Fe8Co2Si (R-3m)
functional: DFT (r2SCAN)
enthalpy of formation: -0.2 eV/atom

CaIrZn3 (Cmcm)
functional: DFT (r2SCAN)
enthalpy of formation: -0.4 eV/atom

Na3Ba9Rh2 (P-3m1)
functional: DFT (r2SCAN)
enthalpy of formation: -0.2 eV/atom

TaSe3 (P21/m)
functional: r2SCAN+rVV10
enthalpy of formation: -0.8 eV/atom

LiMgPdGa (F-43m)
functional: r2SCAN+rVV10
enthalpy of formation: -0.4 eV/atom

ZnScGaO4 (C2/m)
functional: r2SCAN+rVV10
enthalpy of formation: -2.6 eV/atom

Sr2ZrN2 (P-3m1)
functional: vdW-DF-cx
enthalpy of formation: -1.2 eV/atom

SrAuSb (P63/mmc)
functional: r2SCAN+rVV10
enthalpy of formation: -1.0 eV/atom

V4SiC2 (P63/mmc)
functional: DFT (r2SCAN)
enthalpy of formation: -0.6 eV/atom

2H-YCuO2
functional: hybrid DFT (HSE06)
enthalpy of formation: -2.5 eV/atom

Zr2PSe2 (P63mc)
functional: r2SCAN+D4
enthalpy of formation: -1.6 eV/atom

TaCoB (Pmmn)
functional: r2SCAN+rVV10
enthalpy of formation: -0.6 eV/atom

MoF3 (R-3c)
functional: DFT (r2SCAN)
enthalpy of formation: -2.6 eV/atom

BiRhSe (P213)
functional: r2SCAN+rVV10
enthalpy of formation: -0.5 eV/atom

Ga3O3(AsO4) (R3m)
functional: r2SCANh
enthalpy of formation: -1.9 eV/atom

LaMg3Mn2O8 (Amm2)
functional: DFT (r2SCAN)
enthalpy of formation: -2.5 eV/atom

CoZn15Sn16Sb16As16 (P1)
functional: r2SCAN+rVV10
enthalpy of formation: -0.1 eV/atom

Li3Mg5PbBi3 (R3m)
functional: DFT (r2SCAN)
enthalpy of formation: -0.4 eV/atom

NaPt2Te3 (P-3m1)
functional: r2SCAN+rVV10
enthalpy of formation: -0.6 eV/atom

double perovskite Sr2NiWO6 (I4/m)
functional: r2SCAN+U+rVV10
enthalpy of formation: -2.6 eV/atom

CuMg2InS4 (Pmn21)
functional: DFT (r2SCAN)
enthalpy of formation: -1.1 eV/atom

rock-salt ScSb (Fm-3m)
functional: r2SCAN+rVV10
enthalpy of formation: -1.1 eV/atom
experimental value: formation enthalpy = -224 kJ/mol, or -1.161 eV/atom (298 K, direct synthesis calorimetry)

MgAl10O16 (Cm)
functional: DFT (r2SCAN)
enthalpy of formation: -3.2 eV/atom

Ti7OsS24 (Cm)
functional: r2SCAN+rVV10
enthalpy of formation: -1.0 eV/atom

MgBeGe2As4 (I-4)
functional: DFT (r2SCAN)
enthalpy of formation: -0.3 eV/atom

Ni4Cu3Al (I4/mmm)
functional: DFT (r2SCAN)
enthalpy of formation: -0.2 eV/atom

WMo (Cmmm)
functional: DFT (r2SCAN)
enthalpy of formation: 0.0 eV/atom

Rb2Bi3 (Fmmm)
functional: r2SCAN+rVV10
enthalpy of formation: -0.4 eV/atom

BaSnGeO5 (C2/c)
functional: DFT (r2SCAN)
enthalpy of formation: -2.2 eV/atom

γ-InSe (R3m)
functional: rev-vdW-DF2
enthalpy of formation: -0.5 eV/atom
experimental value: formation enthalpy = -118 kJ/mol (at 298 K)

TaW2 (Fmmm)
functional: DFT (r2SCAN)
enthalpy of formation: -0.1 eV/atom

Y2Ir2Al (Immm)
functional: DFT (PBEsol)
enthalpy of formation: -0.9 eV/atom